Within r2SCAN, the (100) surface of SnHfO4 (space group Cmmm) (6.8 Å film) is found to have an ionization potential (IP) of 8.00 eV. Within PBEsol, the (11-20) surface of ilmenite CdSnO3 (space group R-3) (8.2 Å film) is found to have an ionization potential (IP) of 6.89 eV. Within LDA, the (0001) surface of Al2O3 (space group P3121) (11.0 Å film) is found to have an ionization potential (IP) of 7.32 eV. A (10-11)-oriented surface of hexagonal diamond (C) (16.4 Å film, hydrogen-capped) was studied in PBE+D3, where its ionization potential (IP) equals 2.96 eV. Within RPBE, a (11-20)-oriented surface of Ge2 Pb1 Si1 (space group R3m) (4.2 Å film) is found to have an ionization potential (IP) of 4.63 eV. Within PBEsol, a (100)-oriented surface of Ag1 Li1 Se1 (space group P2_1) (4.1 Å film) is found to have an ionization potential (IP) of 4.02 eV. A (11-20)-oriented surface of Ge2 S1 Se2 Sn1 (space group P3m1) (4.0 Å film) was studied in HSE03, where its ionization potential (IP) equals 5.09 eV. Within PBEsol, a thin film exposing the (100) face of O2 Zr1 (about 7 Å thick, with Se for the outermost O) is found to have an ionization potential (IP) of 5.45 eV. A 2D sheet of alpha-SnSe (4 layers) was studied in LDA, where its ionization potential (IP) equals 4.64 eV. Experimentally, SnSe (orthorhombic (GeS-type, Pnma)) has an ionisation energy of 4.92 eV ((100) face, XPS secondary cut-off). Within PBE, a (11-20)-oriented surface of Al3 As1 Sb2 (space group P3m1) (4.3 Å film) is found to have an ionization potential (IP) of 5.29 eV. Within PBE, a silicon-on-aluminum substitution in a sheet of Al1 Cl3 (1 in 8) is found to have an ionization potential (IP) of 5.29 eV. A (110)-oriented surface of cubic AlN (space group F-43m) (9.3 Å film) was studied in r2SCAN, where its ionization potential (IP) equals 5.90 eV. Measurements on AlN (P63mc) find an ionisation energy of 9.5 eV (air-exposed epitaxial film, unchanged after sputter and anneal, synchrotron ARUPS).